Computed values

At the r2SCAN meta-GGA level, Mn3GeC (space group Pm-3m) shows an enthalpy of formation of -0.10 eV/atom. At the r2SCAN+rVV10 level, a (213)-oriented CaO2 surface (space group I4/mcm) shows a surface energy σ of 1.10 J m-2. According to r2SCAN+rVV10, K3TeI (space group R3c) has a theoretical density of 2.46 g/cm³ and an atomisation energy per atom of 2.65 eV/atom. According to r2SCAN meta-GGA, Zr6Pt7Ga16 (space group Fm-3m) has an enthalpy of formation of -0.66 eV/atom. According to DFT (PBEsol), the (01-13) surface of SrZr2N3 (space group P-3m1) has a surface energy σ of 1.29 J m-2. According to r2SCAN+U+rVV10, VO[BO2F(OH)] (space group P212121) has a magnetic moment per atom of 0.00 μB per atom. At the r2SCAN meta-GGA level, a (20-1)-oriented Ru2Ir2Si3P surface (space group P21/c) shows a surface energy σ of 1.85 J m-2. At the r2SCAN+rVV10 level, MgTiPt2Sb2 (space group I-42d) shows an atomic volume of 20.1 Å³ per atom. According to r2SCAN meta-GGA, BaSrZrNbO6 (space group R-3) has an optical dielectric constant calculated with r2SCAN of 5.03. According to HSE06 hybrid DFT, Ba24(BO3)8P7F (space group Cm) has a theoretical band gap of 0.92 eV. At the r2SCAN+rVV10 level, In2GaAlAs4 (space group R3m) shows a magnetic moment per atom of 0.00 μB per atom. At the r2SCAN meta-GGA level, a (111)-oriented MnRh2Ir2Ga3 surface (space group F-43m) shows a surface energy σ of 2.00 J m-2. At the r2SCAN meta-GGA level, LuPa3N4 (space group P4/nmm) shows an enthalpy of formation of -1.83 eV/atom. According to r2SCAN meta-GGA, Mn4FeCr7N12 (space group P4mm) has a bulk elastic modulus of 235 GPa. At the r2SCAN meta-GGA level, K5Cr8S16 (space group R-3m) shows an enthalpy of formation of -1.08 eV/atom. According to r2SCAN+rVV10, K8FeSb7S16 (space group P-1) has a largest atomic magnetic moment of 3.50 μ_B, a μ_0M_s of 0.00 T and an energy gain of the FM state over the most stable alternative spin configuration of -191 meV per magnetic atom. At the r2SCAN meta-GGA level, Ba3Ag(PF6)8 (space group Fmm2) shows an atomic volume of 14.8 Å³ per atom. According to r2SCAN meta-GGA, a (11-20)-oriented CeZr6Sn16TcO48 surface (space group P3) has a surface energy σ of 1.37 J m-2. At the r2SCAN meta-GGA level, the (0001) surface of hcp Ho (space group P63/mmc) shows a surface energy σ of 1.05 J m-2. According to r2SCAN meta-GGA, the (001) surface of MoNi3 (space group Pmmn) (no spin) has a surface energy σ of 2.39 J m-2. At the r2SCAN meta-GGA level, a (010)-oriented LiSr15(O2)16 surface (space group Cm) shows a surface energy σ of 1.17 J m-2. According to r2SCAN meta-GGA, a (100)-oriented WNiPt surface (space group Ama2) (non-spin-polarized) has a work function Φ of 5.24 eV. At the DFT (PBEsol) level, La4IrCd6Sn6 (space group Im-3m) shows an atomic volume of 24.2 Å³ per atom. According to r2SCAN (on a learned potential's structures, which DFT didn't relax again where its forces were small, with any size correction from that potential's own relaxations), X2-Sc2SiO5 (ion: Cu, by: interstitial, directions: 1) (remark: here with no correction for the supercell's size) has a copper interstitial migration energy along the most favorable pathway of 0.45 eV. At the r2SCAN+rVV10 level, 4Hb-TaS2 (space group P63/mmc) shows an atomic volume of 19.3 Å³ per atom. Measurements on TaS2 (Fmm2) find a volume of 35.06 Å³/atom (diffraction). According to r2SCAN meta-GGA, Mo2Ni3Si (space group P63/mmc) has an average energy of a set of vacancies of 2.30 eV. According to r2SCAN meta-GGA, KBiTe2 (space group Fd-3m) has an optical dielectric constant calculated with r2SCAN of 10.45. At the r2SCAN+rVV10 level, spinel Lu2CdSe4 shows an atomic volume of 27.1 Å³ per atom. According to r2SCAN meta-GGA, TaNb2Ge2C2 (space group P63/mmc) has an atomic volume of 14.2 Å³ per atom. At the r2SCAN+rVV10 level, Na3Ba4AgTe4F4 (space group P-42m) shows an enthalpy of formation of -2.45 eV/atom. At the r2SCAN meta-GGA level, KBa2Sr2Ca2H5S4 (space group Ccce) shows an enthalpy of formation of -1.48 eV/atom. At the r2SCAN meta-GGA level, La2OTe2 (space group C2/m) shows an atomic volume of 30.5 Å³ per atom.